Zn2P2S6 (C2/m): calculated and measured properties

### Highest zone-center phonon (calculated without LO-TO splitting)
| source | value | notes |
|---|---|---|
| r²SCAN+rVV10 | 565 cm⁻¹ | calculated |
| HSE06+D3(BJ) | 594.2 cm⁻¹ | calculated |
| PET-MAD-S 1.6+D3(BJ) (machine-learned potential) | 545 cm⁻¹ | calculated |
| r²SCAN+D4 | 567 cm⁻¹ | calculated |
| r²SCAN+D3(BJ) | 569.1 cm⁻¹ | calculated |
| rVV10 | 525 cm⁻¹ | calculated |
| LDA | 560.6 cm⁻¹ | calculated |
| experiment | 577.5 cm⁻¹ | 293 K, Raman |

### Density
| source | value | notes |
|---|---|---|
| rev-vdW-DF2 | 3.22 g/cm³ | calculated |
| r²SCAN+D4 | 3.22 g/cm³ | calculated |
| r²SCAN+D3(BJ) | 3.254 g/cm³ | calculated |
| r²SCAN | 3.08 g/cm³ | calculated |
| optB86b-vdW | 3.22 g/cm³ | calculated |
| HSE | 2.83 g/cm³ | calculated |
| PBE+D3(BJ) | 3.311 g/cm³ | calculated |
| GGA-PBEsol | 3.19 g/cm³ | calculated |
| r²SCAN+rVV10 | 3.23 g/cm³ | calculated |
| r²SCANh | 3.08 g/cm³ | calculated |
| HSE06+D3 | 3.38 g/cm³ | calculated |
| HSEsol | 3.16 g/cm³ | calculated |
| experiment | 3.18 g/cm³ | monoclinic |
| experiment | 3.24 g/cm³ | monoclinic, calculated from lattice parameters, X-ray |
| experiment | 3.207 g/cm³ | monoclinic, calculated from X-ray cell |

### Band gap
| source | value | notes |
|---|---|---|
| HSEsol | 3.17 eV | calculated |
| HLE17, on the r²SCAN+rVV10 structure | 2.71 eV | calculated |
| HSE | 3.18 eV | calculated |
| r²SCAN | 2.49 eV | calculated |
| GGA-PBE | 1.97 eV | calculated |
| PBE0 | 3.88 eV | calculated |
| QSGW, on the r²SCAN+rVV10 structure | 3.98 eV | calculated |
| GGA-PBEsol | 1.98 eV | calculated |
| GLLB-SC, on the r²SCAN+rVV10 structure | 3.46 eV | calculated |
| GW (G0W0 from r²SCAN) | 3.49 eV | calculated |
| r²SCAN+rVV10 | 2.51 eV | calculated |
| LDA | 1.84 eV | calculated |
| r²SCAN-L | 2.24 eV | calculated |
| TASK | 3.33 eV | calculated |
| experiment | 3.3 eV | optical gap, taking the gap as direct, at room temperature, from a Tauc plot of absorption, on a single crystal |
| experiment | 3.4 eV | optical gap |